We ran DFT-HSE06 on 3R-AgInO₂ (under uniaxial strain of -2.4% in the [11̄00] direction) and found that its calculated band gap is 1.58 eV. As measured, unstrained AgInO2 (3-layer polytype, R-3m) has a band gap of 2.1 eV (powder, diffuse reflectance).
When Zr₂As (P4/nmm, tetragonal) is calculated with DFT-HSE06, the calculated band gap is 0.00 eV.
We ran DD-r2SCANH on Cd₂Ga₂O₅ (R3m, rhombohedral) and found that its calculated band gap is 1.91 eV.
When ScIrSi (P6̄2m, hexagonal) is calculated with HSEsol, the calculated band gap is 0.00 eV.